zinc telluride (#216) | DFT (PBEsol) | atomic volume: 27.9 A^3/atom [experiment: volume = 28.08 Å³/atom (diffraction)]
Mg4Hf2SnSiN8 (P1) | SevenNet-0+D3(BJ) (machine-learned potential) | atomic volume: 13.0 A^3/atom